## inverse spinel magnesium orthostannate in Imma, applied [010]–[001] shear of +1.5%
LAK results
calculated minimum vertical band gap: 3.350 eV

## Zr10AlIn6Sn in P-31m
SevenNet-l3i5 (machine-learned potential) results
cell volume per atom: 22.3 Å3/atom

## rock-salt CaO in Fm-3m
revPBE results
cell volume per atom: 14.4 Å3/atom
measured: volume = 13.94 Å³/atom (298 K, diffraction)

## nickeline (nickel monoarsenide) in P63/mmc, under 5 GPa pressure
r2SCAN results
mean density of states in a window of roughly ±0.2 eV centred on EF: 0.496 states/eV per atom
average Fermi velocity: 5.880 10⁵ m/s

## Mg2CdZn3Te6 in P3m1
PBEsol results
directionally averaged hole effective mass (harmonic mean): 0.301 m0

## NbMoTe4, sheet, +4% in-plane biaxial strain
LDA results
electron work function: 5.36 eV

## ZB indium monophosphide
PBE results
bulk modulus K: 59 GPa
measured: bulk modulus = 71 GPa (cubic)

## monoclinic In4AlGaSe3S3 in Cm, biaxial ε∥ = +1%, (001) plane
PBE+D3(BJ) results
longest center-to-vertex distance in the Se coordination polyhedron: 2.688 Å
perpendicular strain ε⊥ along the (001) normal: -2.216 %